DFT results

## GeSiN2O (Cc)
LDA results
atomic volume: 12.7 A^3/atom

## Pd (Fm-3m)
PBE results
atomic volume: 15.3 A^3/atom
lab value: volume = 14.75 Å³/atom (diffraction)

## dititanium nitride (I41/amd)
PET-OMat-S (machine-learned potential) results
atomic volume: 12.8 A^3/atom
lab value: volume = 12.58 Å³/atom (diffraction)

## ilmenite cadmium metastannate
MACE-MPA-0 (machine-learned potential) results
atomic volume: 13.5 A^3/atom

## Mo2Fe (Fmmm)
EAM (force field) results
atomic volume: 14.4 A^3/atom

## antifluorite K2Se (Fm-3m)
r2SCAN results
atomic volume: 37.8 A^3/atom
lab value: volume = 37.69 Å³/atom (diffraction)

## LaY3Al4O12 (Im-3m)
SevenNet-0+D3(BJ) (machine-learned potential) results
atomic volume: 10.3 A^3/atom

## Cd2Al3InO8 (R-3m)
MACE-MPA-0 (machine-learned potential) results
atomic volume: 11.6 A^3/atom